Computed values

Calculations on tin germanide (SnGe) in Imm2 (+2% axial strain in the [010] direction) with MACE-MPA-0 (machine-learned potential) yield an energy relative to the unstrained cell of 1.542 meV/atom and a uniaxial stress, positive in tension of 0.831 GPa.

Calculations on hafnium titanium oxide (HfTiO4) in I-4m2 (external pressure of 15 GPa) with PBE yield a volume of 12.0 Å³/atom.

Calculations on gallium phosphide (GaP) in R-3m with GFN1-xTB (tight binding) yield a transverse speed of sound in a polycrystal of 3.065 km/s and an elastic Debye temperature of 353.9 K. In experiments on GaP (F-43m), the transverse speed of sound is 3.75 km/s. In experiments on GaP (zincblende, F-43m), the Debye temperature is 456 K.

Calculations on the Mn-Fe-Ni compound MnFeNi6 in P4/mmm with MACE-MPA-0 (machine-learned potential) yield a shear modulus (Hill average) of 101.4 GPa, a Young's modulus (Hill average) of 260.5 GPa, an elastic constant C11 of 366.1 GPa, an elastic constant C12 of 95.30 GPa, an elastic constant C13 of 152.8 GPa and an elastic constant C33 of 284.7 GPa.

With LDA, we obtain for Cr2OSeI2 in Pmm2 a volume of 22.5 Å³/atom.

With PBE, we obtain for the Y-Ga-Sn compound YGaSn in P-62m a volume of 23.7 Å³/atom.

Calculations on cadmium zinc sulfide (CdZnS2) in P-4m2 with PET-OMAD-S (machine-learned potential) yield a volume of 21.8 Å³/atom.

With mBJ, we obtain for boehmite (HAlO2) in Cmc21 (biaxially strained by +1.6% in the (010) plane) (remark: doubtful) a hole mass (harmonic mean over directions) of 1.429 m_e.

With PBE, we obtain for cubic ZnTe (-1.6% axial strain in the [001] direction) (remark: without LO-TO splitting) a top optical phonon of 171 cm-1. Measurements on unstrained ZnTe (zinc blende, F-43m) find a highest zone-centre phonon of 177 cm⁻¹ (single crystal, 300 K, off-resonance Raman).

With r²SCAN, we obtain for Mo3Ir in Pm-3n (-1.5% biaxial strain in the (110) plane) a density of 13.14 g/cm³, a mean distance to the nearest neighbour of 2.540 Å, a shortest distance from Ir to its first shell of neighbours of 2.749 Å, a longest distance from Ir to its first shell of neighbours of 2.804 Å and a strain normal to the (110) plane of 1.585 %.

Calculations on rubidium calcium hafnium selenide (Rb2CaHfSe4) in C2/m with HSE06@PBE yield a calculated band gap of 1.94 eV.

Calculations on Ga2PCl in P-6m2 with rev-vdW-DF2 yield a volume of 28.7 Å³/atom.

With WC, we obtain for the Fe-Co-Pt-Pd compound Fe3Co4PtPd4 in Pmm2 a density of states within about 0.4 eV of the Fermi level of 0.838 states/eV per atom, a spin polarisation near the Fermi level of -52.00 % and a largest spin moment on one atom of 2.989 μB.

Calculations on strontium aluminum tantalum oxide (Sr2AlTaO6) in P4/mmm (external pressure of 8 GPa) with PBEsol yield a calculated band gap of 0.95 eV.

With MS2, we obtain for lithium cadmium hydride (LiCdH2) in P4/mmm (external pressure of 10 GPa) a density of states within about 0.2 eV of the Fermi level of 0.148 states/eV per atom.

With BLYP, we obtain for HfW2TiO8 in P2/m a density of states within about 0.4 eV of the Fermi level of 0.522 states/eV per atom, a spin polarisation near the Fermi level of 6.44 % and a largest spin moment on one atom of 0.300 μB.

Calculations on W3MoTeSe7 in Pm (biaxially strained by +1.5% in the (001) plane) with MACE-MPA-0+D3(BJ) (machine-learned potential) yield an energy relative to the unstrained cell of 6.232 meV/atom and a mean in-plane stress, positive in tension of 3.057 GPa.

Calculations on body-centered cubic Au with PBEsol yield a volume of 17.1 Å³/atom. As measured, Au (Fm-3m) has a volume of 16.88 Å³/atom (293 K, diffraction).

Calculations on HfSiO4 in F-43m with SevenNet-l3i5 (machine-learned potential) yield a volume of 23.4 Å³/atom. In experiments on HfSiO4 (I41/amd), the volume is 10.73 Å³/atom (diffraction).

With r²SCAN, we obtain for In2PAs in P3m1 a lattice constant a of 4.247 Å, a lattice constant c of 20.81 Å, a density of 5.142 g/cm³, a mean distance to the nearest neighbour of 2.584 Å, a shortest distance from In to its first shell of neighbours of 2.559 Å and a longest distance from In to its first shell of neighbours of 2.641 Å.

With MACE-MPA-0 (machine-learned potential), we obtain for Re4As6S3 in R3m (+1% axial strain in the [11-20] direction) an energy relative to the unstrained cell of 0.736 meV/atom and a uniaxial stress, positive in tension of 1.218 GPa.

With PBE, we obtain for praseodymium cobalt boride (Pr3Co13B2) in P6/mmm a lattice constant a of 5.093 Å and a lattice constant c of 10.73 Å. As measured, it has a = 5.092 Å (298 K).

Calculations on titanium tantalum nitride (TiTaN2) in I41/amd with PBE yield a density of 10.45 g/cm³, a mean distance to the nearest neighbour of 2.149 Å, a lattice constant a of 4.339 Å, a lattice constant c of 8.676 Å and a shortest distance from Ti to another atom of 2.143 Å.

With PBE+D3(BJ), we obtain for ZrSSe in P21/m an energy of formation of -1.50 eV/atom.

With PBEsol, we obtain for sodium lanthanum zirconium oxide (NaLaZr2O6) in Pmma (Pmma ordering, 67% unlike pairs) a calculated band gap of 3.61 eV.

Calculations on Cd3S2Se in P-3m1 with PET-OMAD-S (machine-learned potential) yield an energy of formation of -0.52 eV/atom.

Calculations on titanium silicide (TiSi) in Cmmm with RPBE (remark: without LO-TO splitting) yield a top optical phonon of 344 cm-1.

Calculations on lanthanum lutetium aluminum oxide (LaLuAl2O6) in Pmma (Pmma ordering, 67% unlike pairs) with PBE yield a volume of 10.6 Å³/atom.

With r²SCAN, we obtain for the Co-Ag-Al compound CoAgAl2 in P4/mmm (-3% biaxial strain in (001), no Poisson relaxation) a density of states within about 0.2 eV of the Fermi level of 0.242 states/eV per atom, a mean Fermi velocity of 7.992 10⁵ m/s, a spin polarisation near the Fermi level of 28.82 % and a largest spin moment on one atom of 0.601 μB.

Calculations on TaWS2Se2 in P3m1 (-1.6% biaxial strain in the (0001) plane) with PBE+D3(BJ) yield a strain normal to the (0001) plane of 0.441 %.

Calculations on Li2GeMoO6 in R-3 (external pressure of 4 GPa) with HSE06@PBE yield a calculated band gap of 4.10 eV.

Calculations on In2NSb in P-4m2 with PET-OMAD-S (machine-learned potential) yield a volume of 23.6 Å³/atom.